formula & symmetry & system & theory & remark & result & expt. \\
\hline
Ta$_7$N$_9$ & P$\bar{6}$ & - & PBE & - & ρ 13.69 g/cm³; E$_{hull}$ (compound itself excluded from the hull) 9 meV/atom; cohesive energy per atom 7.62 eV per atom; N(E$_F$) 0.17 per eV per atom & - \\
Ca$_2$TiRuO$_6$ & P2$_1$/c & - & r²SCAN & - & volume 11.2 Å3/atom & - \\
Os$_2$Al$_3$ & I4/mmm & spin polarization neglected & r²SCAN & - & volume 13.7 Å3/atom & - \\
tetragonal copper chromite & I4$_1$/amd & share: 15 & HSE06 with 15% exact exchange & - & E$_g$ (HSE06, α = 15%) 0.94 eV & - \\
CaMn$_2$Cl$_6$ & Pnnm & - & r2SCAN+U & - & maximum on-site magnetic moment 4.51 μB; net magnetization 0.00 T; energy gain of the FM state over the most stable alternative spin configuration -16 meV per magnetic atom & - \\
Rb$_2$LaS$_2$ & R$\bar{3}$m & - & r2SCAN+rVV10 & - & volume 38.7 Å3/atom & - \\
LaTh2PS4 & Pna21 & - & HSE06 & - & theoretical energy band gap 1.28 eV & - \\
CaGaGe & P6$_3$/mmc & - & r²SCAN & - & volume 22.1 Å3/atom & volume 22.31 Å³/atom (diffraction) \\
KLi$_2$Eu$_2$H$_6$ & I4/mmm & - & r²SCAN & - & ΔE$_f$ -0.46 eV per atom & - \\
Li5Yb2PbBi2 & I4mm & - & r2SCAN+rVV10 & - & volume 22.4 Å3/atom & - \\
HfZrSiO$_6$ & C2/c & - & PBE & - & theoretical minimum direct band gap 4.32 eV & - \\
FeRh$_2$Zn & P4/mmm & - & r²SCAN & - & magnetic moment per atom 1.15 μB per atom & - \\
CsPS$_3$ & Immm & - & r²SCAN & - & ρ 2.73 g/cm³; E$_{hull}$ (compound itself excluded from the hull) -86 meV/atom; cohesive energy per atom 3.43 eV per atom & - \\
Rb$_2$HgBr$_4$ & Pbam & - & HSE06 & - & theoretical energy band gap 2.98 eV & - \\
Ba$_3$Lu$_4$O$_9$ & R3 & - & r²SCAN & - & ρ 8.07 g/cm³; E$_{hull}$ (compound itself excluded from the hull) -12 meV/atom; cohesive energy per atom 6.55 eV per atom & - \\
NaFe$_4$S$_2$ & P4$_2$/mnm & - & r²SCAN & - & volume 14.2 Å3/atom & - \\
SrPbMn$_2$O$_6$ & Imma & - & r2SCAN+U & - & volume 12.4 Å3/atom & - \\
YFe$_4$Sb$_2$ & P4$_2$/mnm & - & r²SCAN & - & volume 17.7 Å3/atom & - \\
Li$_2$BaSn & Pmmn & - & PBE & - & ΔE$_f$ -0.48 eV per atom & - \\
W$_2$Mo$_2$N$_3$ & R3m & - & PBEsol & - & ΔE$_f$ -0.48 eV per atom & - \\
InVWO$_7$ & R3 & - & r²SCAN & - & ρ 4.00 g/cm³; E$_{hull}$ (compound itself excluded from the hull) 43 meV/atom; cohesive energy per atom 5.74 eV per atom & - \\
BaPaUO$_6$ & P4/nmm & - & r2SCAN+U & the magnetic order is undecided & magnetic moment per atom 0.00 μB per atom & - \\
Li14Si3O13 & P-1 & - & HSE06 & - & theoretical energy band gap 6.70 eV & - \\
PbP2O6 & P-1 & - & HSE06 & - & theoretical minimum direct band gap 5.80 eV & - \\